Computed values

* monoclinic I4K2Sr (space group C2/m, No. 12): MS1 formation enthalpy -1.76 eV atom⁻¹
* rhombohedral In2SbSn (space group R3m, No. 160): MACE-MPA-0 (machine-learned potential) V/N 30.4 Å³/atom
* orthorhombic ordered Sn0.5Ge0.25Si0.25 (space group Pmm2, No. 25), -2.25% uniaxial deformation along [010]: SCAN density of states N(E) averaged over approximately EF ± 0.2 eV 0.050 states/eV per atom
* triclinic AuGaTe2 (space group P1, No. 1), -1% equibiaxial strain in (001): r2SCAN+D3(BJ) V/N 29.1 Å³/atom
* rhombohedral ordered ZnS0.4Se0.4Te0.2 (space group R3m, No. 160), -1.5% equibiaxial strain in (10-10): r2SCAN+D3(BJ) V/N 21.8 Å³/atom
* NbRuIrCo (space group Pmmm), +0.8% biaxial strain in the (001) plane: HSE06 lowest zone-centre optic mode frequency (negative when imaginary) 147.5 cm-1
* rhombohedral Pt3Sc4 (space group R-3m, No. 166): LDA (remark: doubtful: it includes the strain energy of another functional's geometry) formation enthalpy -1.10 eV atom⁻¹
* tetragonal Al6CuPt4Rh (space group I4/mmm, No. 139): r2SCAN lowest zone-centre optic mode frequency (negative when imaginary) 49.38 cm-1
* dolomite-type CdMgC2O6 (space group R-3): HSE06 formation enthalpy -1.80 eV atom⁻¹
* tetragonal Br4FeRb2 (space group I4/mmm, No. 139): MACE-MPA-0 (machine-learned potential) (remark: not the ground state) single-crystal elastic constant C44 6.38 GPa, polycrystalline Poisson's ratio ν (Hill average) 0.287, polycrystalline longitudinal sound velocity 2.640 km/s, S-wave velocity of the polycrystalline material 1.442 km/s, Debye temperature ΘD from the average sound velocity 146.4 K
* orthorhombic BeN2Si, under 10 GPa pressure: PBEsol V/N 8.0 Å³/atom; vs measured: BeN2Si (Pna21) at ambient pressure: volume 8.36 Å³/atom (diffraction)
* tetragonal NbO4Sb (space group I41/a, No. 88): r2SCAN V/N 12.7 Å³/atom; vs measured: NbO4Sb (Pna21): volume 13.47 Å³/atom (diffraction)
* triclinic ordered Zn0.5Hg0.5InF5 (space group P-1, No. 2): r2SCAN+rVV10 (remark: doubtful: it includes the strain energy of another functional's geometry) ΔE_mix vs. C2/c ZnInF5 and C2/c HgInF5 38.15 meV/atom
* cubic MgNSr3 (space group Pm-3m, No. 221): PBEsol resistivity ρ at 300 K 34.0 micro-ohm cm
* K3AgBr3I (space group Cm): PBEsol V/N 35.0 Å³/atom
* tetragonal GaLiMn2O4 (space group I-42m, No. 121): mBJ (remark: not the ground state) calculated band gap 1.71 eV
* HfSn2Se6 (space group R-3): r2SCAN+D3(BJ) lattice constant a 6.610 angstrom, lattice parameter c 18.81 angstrom, theoretical density 6.227 g/cc, mean distance to the closest neighbouring atom 2.700 angstrom, shortest Hf nearest-neighbour distance 2.698 angstrom, distance from hafnium to the furthest atom in its first coordination sphere 2.698 angstrom
* cubic HfMoTaW (space group F-43m, No. 216): PBEsol formation enthalpy -0.02 eV atom⁻¹
* InGa2P3 (space group I-4m2), +2.4% biaxial strain in the (001) plane: PET-OMat-S (machine-learned potential) V/N 23.2 Å³/atom
* rhombohedral ordered In0.5Ga0.5N (space group R3m, No. 160): r2SCAN theoretical density 6.558 g/cc, mean distance to the closest neighbouring atom 2.010 angstrom, lattice constant a 3.353 angstrom, lattice parameter c 33.17 angstrom, average distance from the In site to its 4 nearest neighbors 2.122 angstrom
* orthorhombic OSn (space group Pmn21, No. 31), applied [100]–[001] shear of +2.4%: rVV10 calculated Eg (direct) 2.035 eV; vs measured: unstrained OSn (P4/nmm): smallest direct gap 2.27 eV
* rhombohedral Cs3NbSe3Te (space group R3m, No. 160): PBEsol single-crystal elastic constant C33 29.50 GPa, single-crystal elastic constant C44 11.14 GPa, maximum zone-centre vibrational frequency of the computational cell 316.1 cm-1, polycrystalline Poisson's ratio ν (Hill average) 0.308, polycrystalline longitudinal sound velocity 2.143 km/s, S-wave velocity of the polycrystalline material 1.129 km/s
* WNbFe (space group Imma): PBEsol calculated band gap 0.00 eV
* monoclinic S2Sr (space group C2/c, No. 15): B3PW91 calculated Eg (direct) 2.958 eV
* triclinic AgCuGeHgSe3Te (space group P1, No. 1): PET-OMAD-S (machine-learned potential) incompressibility 52 GPa
* monoclinic Cu2K2S4Th (space group C2/m, No. 12), +0.5% equibiaxial strain in (100): PBEsol (remark: doubtful) static dielectric constant 11.7
* tetragonal CIn2O (space group I-42d, No. 122): SOGGA V/N 16.1 Å³/atom
* rhombohedral AsBrSr2 (space group R-3m, No. 166), +1.2% equibiaxial strain in (0001): r2SCAN ε⊥ (normal to the (0001) plane) -1.001 %
* cubic Al2OTi6 (space group Fm-3m, No. 225): PBEsol V/N 14.7 Å³/atom
* TaNbCo6Al4 (space group I4/mmm), -2.25% biaxial strain in the (001) plane: WC density of states N(E) averaged over approximately EF ± 0.4 eV 0.538 states/eV per atom
* L10 GaTi: LDA density of states N(E) averaged over approximately EF ± 0.2 eV 0.674 states/eV per atom, Fermi-surface average of vF 4.311 10⁵ m/s
* FeBi2 (space group Pnnm): r2SCAN (remark: without LO-TO splitting) highest optical phonon frequency at Γ 207 cm-1